DFT results

- In3Al2P5 (space group R-3m, No. 166): MS1 theoretical bandgap 0.00 eV; vs experimental value: In3Al2P5 (alloy, P63mc): band gap 2.23 eV (nanostructure, 300 K, photoluminescence)
- Ge (space group P43212), +1% biaxial strain in the (001) plane: r2SCAN+rVV10 V/N 21.0 A^3/atom; vs experimental value: unstrained Ge (P43212): volume 20.45 Å³/atom (diffraction)
- Sn5S2Se4Te4 (space group P3m1, No. 156): rev-vdW-DF2 V/N 27.6 A^3/atom
- PdPbS (space group Pca2_1, No. 29), in the PdSnS lattice: BEEF-vdW N(E) within ~0.4 eV of EF 0.304 states/eV per atom
- boron trichloride (space group P6_3/m, No. 176), pressurized to 8 GPa: PET-OMat-S+D3(BJ) (machine-learned potential) K0 46 GPa
- IrRuO3 (space group Pm-3m, No. 221): MACE-MPA-0 (machine-learned potential) (remark: without LO-TO splitting) highest phonon wavenumber at q = 0 (without LO–TO splitting) 600 1/cm
- CsCl-type cobalt monosilicide (space group Pm-3m, No. 221), under uniaxial strain of +1.6% in the [001] direction: r2SCAN+SOC net magnetization 0.45 Bohr magnetons per atom
- CrFe2Al (space group P4/mmm, No. 123): HSE06 formation energy per atom 0.76 eV/atom
- Ru7RhNi2 (space group P3m1, No. 156): PET-OMat-S (machine-learned potential) (remark: without LO-TO splitting) highest phonon wavenumber at q = 0 (without LO–TO splitting) 264 1/cm
- CuInSeS (space group P1, No. 1), ordered P1 structure with 58% unlike-atom pairs: mBEEF (remark: doubtful: it includes the strain energy of another functional's geometry) energy relative to the ordered Cc structure 34.21 meV per atom
- Sr3Au2Sn3Pb (space group P-1), P1 order with 0% unlike pairs: PBEsol formation energy per atom -0.63 eV/atom
- Co3Pt2PdNi2 (space group Pmmm): r²SCAN net magnetization 1.10 Bohr magnetons per atom